compound  symmetry  case  theory  calculated band gap [eV]  experimental value
WSTe  P-3m1  +2.4% biaxial strain in the (0001) plane, other dimensions held  HSE06+D3(BJ)  0.63  -
Cu2HgSnS4  I-42m  -2% uniaxial strain along [110]  HSE06 hybrid DFT  0.79  unstrained Cu2HgSnS4 (I-42m): band gap 0.83 eV (powder, UV/Vis/NIR diffuse reflectance)
CaMg3C4N8  R-3m  -  HSE06 hybrid DFT  4.96  -
BrFPb  #129  using the PbFCl cell parameters  DFT-LDA  2.40  -